Computed values

Calculations on MgZn2O3 in P3m1 (+3% biaxial strain in the (10-10) plane, other dimensions held) with HSE06@PBE yield a calculated band gap of 2.77 eV. Experimentally, MgZn2O3 (alloy, P63mc) has a band gap of 3.99 eV (film, optical transmission).
Calculations on ferrous sulfate in Cmcm with r2SCAN (remark: doubtful: it includes the strain energy of another functional's geometry) yield a formation energy of -1.47 eV per atom. When FeSO4 (Cmcm) is measured, the formation enthalpy is -1.6045 eV/atom (298 K).
Calculations on 2H-copper gallium oxide with PBEsol (remark: doubtful) yield a hole mass (harmonic mean over directions) of 3.354 m_e.
Calculations on As1 Bi2 In5 P2 in Cm with PET-OMAD-S (machine-learned potential) yield a bulk modulus of 47 GPa.
Calculations on As1 B3 Ga2 N4 in Imm2 with LDA (remark: doubtful) yield a hole mass (harmonic mean over directions) of 0.333 m_e.
With PBEsol, we obtain for ScInNb2O8 in P2 a lattice constant a of 4.836 Å, a lattice constant b of 5.731 Å, a lattice constant c of 5.108 Å, a density of 5.555 g/cm³, a mean distance to the nearest neighbour of 1.945 Å and a β of the conventional cell of 91.06 °.
Calculations on Ca1 Cl4 Ge1 in P4/nmm with rev-vdW-DF2 yield a density of 2.936 g/cm³, a mean distance to the nearest neighbour of 2.636 Å, a lattice constant a of 5.109 Å, a lattice constant c of 11.03 Å and a mean distance from the Ca site to its 13 nearest neighbours of 3.343 Å.
Calculations on In1 Pb1 Sr1 in Pnma with WC yield a density of states within about 0.4 eV of the Fermi level of 0.401 states/eV per atom.
With r2SCAN, we obtain for Y2ScAlO6 in P-6m2 (+0.5% biaxial strain in the (0001) plane) a volume of 12.7 Å³ per atom.
Calculations on Al2 S1 Se1 in P-6m2 (+1.6% (0001) biaxial strain) with PET-OMat-S+D3(BJ) (machine-learned potential) (remark: without LO-TO splitting) yield a highest zone-center phonon of 463 cm⁻¹.
With SevenNet-0+D3(BJ) (machine-learned potential), we obtain for CsLiBi2O6 in R32 a lowest optical phonon at the zone centre (negative if imaginary) of -211.1 cm⁻¹.
Calculations on NaLaZr2O6 in Fm-3m with PBE yield an electron effective mass of 2.83 electron masses.
With PBE, we obtain for vacancy-ordered double perovskite cesium hexachloroplumbate(IV) a volume of 35.1 Å³ per atom. When it is measured, the volume is 31.39 Å³/atom (diffraction).
Calculations on L11 PtCu with PBE yield a density of states within about 0.2 eV of the Fermi level of 0.439 states/eV per atom and a mean Fermi velocity of 7.315 10⁵ m/s.
Calculations on Co2 Mn2 N1 in P4/mmm (+2% (110) biaxial strain) with PBEsol yield a density of states within about 0.2 eV of the Fermi level of 1.258 states/eV per atom, a spin polarisation near the Fermi level of -9.39 %, a largest spin moment on one atom of 1.910 μB, an energy relative to the unstrained cell of 6.668 meV/atom and a mean in-plane stress, positive in tension of 6.065 GPa.
With PBEsol, we obtain for Mg2 O2 P1 Y1 in I4/mmm a formation energy of -2.25 eV per atom.